First-principles data

Q: What does r2SCAN+D3(BJ) give for S7Sb2 in #2?
A: The volume per atom is 26.3 Å³/atom.

Task: estimate the r2SCAN result for BAl2Sb2As in P3m1.
Answer: volume per atom 24.2 Å³/atom

Task: estimate the r2SCAN+rVV10 result for I6Li2Re in #162 (remark: not the ground state).
Answer: volume per atom 32.9 Å³/atom

Q: What does PBEsol give for Fe5MnNi6 in #71?
A: The volume per atom is 10.8 Å³/atom.

Q: What does HSE06 give for tetragonal zinc phosphide (-3% equibiaxial strain in (001))?
A: The volume per atom is 18.1 Å³/atom.
Experimentally, unstrained Zn3P2 (P42/nmc) has a volume of 18.59 Å³/atom (diffraction).

Q: What does r2SCAN give for La3FeAl2O9 in Cmmm?
A: The volume per atom is 11.2 Å³/atom.

Task: estimate the r2SCAN+rVV10 result for C4H12I4N2 in P-1 (at 3 GPa).
Answer: volume per atom 12.3 Å³/atom
Measurements on C4H12I4N2 (P-1) at ambient pressure find a volume of 14.31 Å³/atom (85 K, diffraction).

Task: estimate the MACE-MPA-0 (machine-learned potential) result for Sn2Si5C4Ge3 in R3m (at 1 GPa).
Answer: volume per atom 15.7 Å³/atom